First-principles data

## ordered ZrSi₀.₅Ge₀.₅ (Pmn2₁, No. 31)
DFT (LDA) results
mean atomic volume: 17.4 Å3/atom

## MgCuO2 (P-6m2), P3m1 order with 50% unlike pairs
DFT-PBEsol results
mean atomic volume: 10.8 Å3/atom

## ordered ZnS₀.₆₂₅Se₀.₃₇₅ (P3m1, No. 156)
DFT-PBEsol results
mean atomic volume: 20.4 Å3/atom

## wurtzite SiC, (0001)-plane biaxial strain: +3%
PET-OMAD-S (machine-learned potential) results
mean atomic volume: 10.9 Å3/atom
measured: unstrained SiC (P63mc): volume = 10.34 Å³/atom (diffraction)